formula; symmetry; system; theory; remark; result; experiment
rhombohedral bismuth selenide; -; -; MACE-MPA-0+D3(BJ) (machine-learned potential); without LO-TO splitting; top zone-centre optical mode 189 cm-1; highest zone-centre phonon = 178 cm⁻¹ (at 4 K, by Raman scattering, on a single crystal)
monoclinic ordered Ge0.5Si2.5N4; Pm, no. 6; -2.4% biaxial strain in the (001) plane; DFT (PBE); -; average volume per atom 11 Å³/atom; -
hexagonal WGe; P-6m2, no. 187; -; DFT (PBEsol); -; "DOS near EF (about ±0.2 eV) 0.294 states/eV per atom; average Fermi velocity 4.916 10⁵ m/s"; -
monoclinic ordered Cd0.5Hg0.5Te; Cm, no. 8; Cm order with 56% unlike pairs; MACE-MPA-0 (machine-learned potential); -; energy measured from that of the Cm ordering with an unlike-pair fraction of 39% -0.316 meV atom⁻¹; -
orthorhombic FePd2Pt; Pmmm, no. 47; +1.6% uniaxial strain along [010]; EAM (force field); -; "E(ε) − E(0) 1.301 meV atom⁻¹; longitudinal stress in uniaxial tension (+) or compression (−) 1.915 GPa"; -
SrPbSnTiO6; I-4; -; DFT (PBEsol); -; calculated direct gap Eg,dir 2.845 eV; -
orthorhombic Co3Pt2Cu3Al8; Pmm2, no. 25; +2.4% biaxial strain in the (001) plane; DFT (PBEsol); -; average volume per atom 13 Å³/atom; -
Hf2SnSiO8; Cmm2; -; DFT (PBE); -; "directional harmonic mean hole mass ⟨1/mh*⟩⁻¹ 2.022 mₑ; G_VRH 111.5 GPa; aggregate Young's modulus Y (VRH) 284.4 GPa; ν_VRH 0.276; polycrystalline longitudinal sound velocity 6.856 km s⁻¹"; -
B2 nickel monoaluminide; -; -; DFT (LDA); -; average volume per atom 11 Å³/atom; volume = 11.96 Å³/atom (diffraction)
tetragonal ordered Ba0.5Sr0.5HfO3; P4/mmm, no. 123; +1.5% biaxial strain in the (001) plane; DFT (PBEsol); -; mean in-plane stress (negative in compression) 5.603 GPa; -
monoclinic TaWMo2; P2/m, no. 10; +2% biaxial strain in the (001) plane; SCAN; -; "DOS near EF (about ±0.2 eV) 0.400 states/eV per atom; average Fermi velocity 7.455 10⁵ m/s"; -
rhombohedral Y2Sc2Al3N7; R-3m, no. 166; -; PET-MAD-S 1.6 (machine-learned potential); -; "C44 139.5 GPa; ν_VRH 0.226; polycrystalline longitudinal sound velocity 8.759 km s⁻¹; S-wave velocity of the polycrystalline material 5.211 km s⁻¹; elastic Debye temperature θD 774.5 K"; -
Na5Mn4FeO10; R-3m; -; PBE+U; -; total magnetic moment per atom 1.1 μ_B/atom; -
orthorhombic ScGaO3; Pnma, no. 62; -; DFT (PBEsol); -; average volume per atom 10 Å³/atom; -
LaPb2TaO6; Pmm2; -; DFT (PBEsol); -; "ρ 8.039 g/cm^3; nearest-neighbor distance averaged over all atoms 2.080 Å; unit cell dimension a 3.951 Å; lattice constant b 7.963 Å; lattice parameter c 5.451 Å; average of the 6 shortest interatomic distances from the La site 2.463 Å"; -
PtNi3SiGe3; Pm; -2.4% biaxial strain in the (001) plane, other dimensions held; DFT (PBE); -; DOS near EF (about ±0.2 eV) 0.310 states/eV per atom; -
orthorhombic ordered Rb0.5K0.5AlBr4; Cmmm, no. 65; -; r²SCAN+rVV10; -; lowest zone-center optical phonon frequency (negative if imaginary) -43.63 cm-1; -
In4SbAs3; P-43m; -; DFT (PBE); -; "G_VRH 22.76 GPa; aggregate Young's modulus Y (VRH) 58.68 GPa; C11 66.99 GPa; C12 36.00 GPa; C44 29.46 GPa; ν_VRH 0.289"; -
monoclinic MnNiV2O7; C2, no. 5; -; SevenNet-l3i5 (machine-learned potential); "not the ground state; without LO-TO splitting"; top zone-centre optical mode 841 cm-1; -
rhombohedral PbAl2HfO6; R32, no. 155; -; DFT (PBE); -; effective mass of electrons 0.84 mₑ; -
orthorhombic ordered Sn0.2Ge0.1Si0.7; Imm2, no. 44; +4.5% shear strain between [001] and [100]; hybrid DFT (HSE06); -; calculated VBM–CBM gap 0.5 eV; -
rhombohedral LiMoC2; R-3m, no. 166; -; DFT (r2SCAN); -; "DOS near EF (about ±0.2 eV) 0.331 states/eV per atom; average Fermi velocity 4.628 10⁵ m/s"; -
trigonal Mg3H4Se5; P-3m1, no. 164; at 2 GPa; DFT (LDA); -; average volume per atom 16 Å³/atom; -
tetragonal ordered Hf0.5Ti0.5O2; P-4m2, no. 115; at 5 GPa; MACE-MPA-0 (machine-learned potential); -; average volume per atom 10 Å³/atom; -
tetragonal ThZn4C4; I4/m, no. 87; -; r²SCAN+SOC; doubtful: it includes the strain energy of another functional's geometry; formation enthalpy 0.7 eV/atom; -
KSbSeTe; -; sheet; DFT (PBEsol); -; "nearest-neighbor distance averaged over all atoms 2.786 Å; distance between the outermost atomic planes 9.987 Å; unit cell dimension a 4.339 Å; lattice constant b 4.580 Å; average of the 6 shortest interatomic distances from the K site 3.257 Å"; -
PdNi2; P-3m1; -; revPBE; -; total magnetic moment per atom 0.6 μ_B/atom; -
MnCoGe; P63/mmc; +1% biaxial strain in the (0001) plane; DFT (PBEsol); -; "DOS near EF (about ±0.2 eV) 0.782 states/eV per atom; degree of spin polarisation around EF -9.57 %; largest local magnetic moment (spin contribution) 2.545 μ_B; E(ε) − E(0) 3.180 meV atom⁻¹; mean in-plane stress (negative in compression) 4.549 GPa"; MnCoGe (hexagonal Ni2In-type, P63/mmc): ordered moment = 2.4 μB (for Mn, NMR)
hexagonal cobalt disilicide; P6/mmm, no. 191; -; WC; doubtful; total magnetic moment per atom 0.0 μ_B/atom; -
1T-HfSe2; P-3m1; -0.5% biaxial strain in the (0001) plane; PBE+D3(BJ); -; "E(ε) − E(0) 0.585 meV atom⁻¹; mean in-plane stress (negative in compression) -0.725 GPa"; -
PtPd3Si4; Pm; -; PW91; -; DOS near EF (about ±0.2 eV) 0.290 states/eV per atom; -
CsCl-type PdCu; -; -; LAK; -; average Fermi velocity 4.821 10⁵ m/s; -